First-principles data

In experiments on AgCuS (room-temperature orthorhombic (beta), Cmc21), the band gap is 0.9 eV (optical diffuse reflectance). copper silver sulfide [No. 63] was studied in M05-2X, where its theoretical largest spacing between adjacent energy levels near the Fermi level equals 3.697 eV and its theoretical electronic gap between occupied and empty levels equals 3.697 eV.

Within optPBE-vdW, Ti14LaSe12 [No. 8] is found to have a density of states N(E) averaged over approximately E_F ± 0.4 eV of 0.829 states/eV per atom.

Measurements on undoped SiC (6H, P63mc) find a band gap of 3.03 eV (300 K). Within HISS, Pd on the Si site (site 3 of 3) in 6H-carborundum (on 1 of 24 sublattice sites) (remark: doubtful) is found to have a theoretical largest spacing between adjacent energy levels near the Fermi level of 0.826 eV.

Within r2SCAN, a neutral Rh vacancy in RhTiAs [No. 157] (27 atoms/cell) is found to have a mean outward displacement of first-shell atoms from the defect site of -0.232 Å and a largest displacement magnitude among host-lattice atoms of 0.635 Å.

Cd on the Ga site in Ga2PdY [No. 63] (on 1 of 16 sublattice sites) was studied in r2SCAN, where its energy of substitution equals 0.8 eV.

Al17Nb [No. 160] was studied in PBEsol, where its density of states N(E) averaged over approximately E_F ± 0.4 eV equals 0.432 states/eV per atom.

Pb on the Ta site (site 1 of 2) in MoTa2HfC3 [No. 160] (on 1 of 8 sublattice sites) was studied in PBEsol, where its energy of substitution equals 3.3 eV.

The (0 0 1) facet of Zr2BN [No. 63] (8.0 Å thick film) was studied in PBEsol, where its theoretical E_gap equals 0.0 eV.

Within SCAN+rVV10, the (10-10) facet of CoKCl3 [No. 194] (5.9 Å thick film) is found to have a magnetic moment of 0.6 μB per atom.

Within r2SCAN+rVV10, the (1 0 1) facet of MnK2Cl4Br2 [No. 139] (22.6 Å thick film) is found to have an ionisation energy of 6.7 eV.

Within DD-r2SCANH, the neutral N self-interstitial in CeBaN2 [No. 194] (32 atoms/cell) is found to have a theoretical largest spacing between adjacent energy levels near the Fermi level of 0.550 eV, a theoretical electronic gap between occupied and empty levels of 0.000 eV, a total spin magnetic moment of the cell of 1 μB and a largest local spin magnetic moment μ_spin of 0.231 μB.

Within r2SCAN+rVV10, a neutral O vacancy in IrScBa2O6 [No. 225] (30 atoms/cell) is found to have a density of states N(E) averaged over approximately E_F ± 0.4 eV of 0.273 states/eV per atom, a spin polarization near the Fermi level of -80.11 %, a total spin magnetic moment of the cell of 6 μB and a largest local spin magnetic moment μ_spin of 1.111 μB.